DFT results

- AlBiSe [No. 11], under uniaxial strain of -2.4% in the [010] direction: HSE06+D3(BJ) calculated energy gap 0.34 eV
- CuAgZnSiSe4 [I-4]: HSE06 hybrid DFT calculated energy gap 1.44 eV
- Cu2SbAsS8 [C2], on the lattice of Cu2SbPS8: HSE06+D3(BJ) calculated energy gap 1.60 eV
- HgZn₃STe₃ [No. 156], +2.4% equibiaxial strain in (101̄0), other strain components zero: PBEsol+U calculated energy gap 0.00 eV
- Rb₂AgInBr₄ [No. 10]: RS-DDH calculated energy gap 4.30 eV
- Na₂SrSnS₄ [No. 121]: HSEsol calculated energy gap 3.09 eV; vs expt.: Na2SrSnS4 (R3c): band gap 3.12 eV (powder, optical absorption edge)
- TaNbIr₄Al₆ [No. 139]: DFT (PBEsol) calculated energy gap 0.00 eV
- ZrCuIn [F-43m]: HSE06 hybrid DFT calculated energy gap 0.00 eV
- GaBiSe2 [C2/m]: r2SCAN+SOC (remark: doubtful: the gap is so narrow that the bands may be crossed or inverted) calculated energy gap 0.13 eV
- Ga₂BP₃ [No. 156], under uniaxial strain of -2.4% in the [0001] direction: GW (G0W0 from HSE06) calculated energy gap 1.86 eV
- LaNi2Sn [R-3m]: WC+SOC calculated energy gap 0.00 eV
- BaMgCu₂V₂O₈ [No. 147]: HSE06 hybrid DFT calculated energy gap 3.47 eV
- BaSrHf2O6 [R3], +0.75% shear strain between [0001] and [11-20]: HSE06 hybrid DFT calculated energy gap 6.09 eV
- CaMg₂H₆ [No. 123], biaxially strained by +0.8% in the (110) plane: DD-RSH-CAM calculated energy gap 4.62 eV
- BeCd₃Te₃S [No. 8]: B3LYP calculated energy gap 2.14 eV
- Ru₃Zn [No. 187]: HSE06 hybrid DFT calculated energy gap 0.00 eV
- Zn₃Mg [No. 194]: HSE06 hybrid DFT calculated energy gap 0.00 eV
- Ge₃Pb₁₁ [No. 160]: HSE06 hybrid DFT calculated energy gap 0.00 eV
- trigonal lithium niobate, biaxially strained by +1% in the (0001) plane: HSE06 hybrid DFT calculated energy gap 5.02 eV; vs expt.: unstrained LiNbO3 (ferroelectric, R3c): optical gap 3.78 eV (direct, optical absorption)
- Sr₂MnI₆ [No. 162]: rVV10 calculated energy gap 1.78 eV
- VTaP2 [Imm2], on the lattice of VMoP2: HSE06 hybrid DFT calculated energy gap 0.00 eV
- Tl₄O₄ClFI₂ [No. 42]: HSE06+D3(BJ) (remark: doubtful) calculated energy gap 0.44 eV
- Sc₂VZn [No. 123]: HISS (remark: not the ground state; doubtful) calculated energy gap 0.00 eV
- TaCoRh [No. 12]: HSE06 hybrid DFT calculated energy gap 0.00 eV
- Ge₄SeTe₃ [No. 65]: r2SCAN50 (remark: doubtful: the k-mesh, or the interpolation on it, may be too coarse) calculated energy gap 1.65 eV
- LaInS₂ [No. 166]: HSE03 calculated energy gap 1.99 eV
- Rb2BiIO6 [Fm-3m]: HSE06 hybrid DFT (remark: doubtful: two programs disagree under PBEsol) calculated energy gap 2.40 eV
- PbSiTeO6 [P312]: mBJ calculated energy gap 3.76 eV
- HfZrTiSe₄S₂ [No. 8]: HSE06+D3(BJ) calculated energy gap 0.53 eV
- titanium aluminide [No. 63]: SCAN calculated energy gap 0.00 eV; vs expt.: TiAl (P4/mmm): band gap 0 eV (metallic, no gap)
- Cd₄Al₂PNO₄ [No. 8]: r2SCAN+D3(BJ) calculated energy gap 0.55 eV
- orthorhombic lead(II) oxide, biaxially strained by -1% in the (100) plane: HSE12 calculated energy gap 3.22 eV; vs expt.: unstrained PbO (massicot, Pbcm): band gap 2.8 eV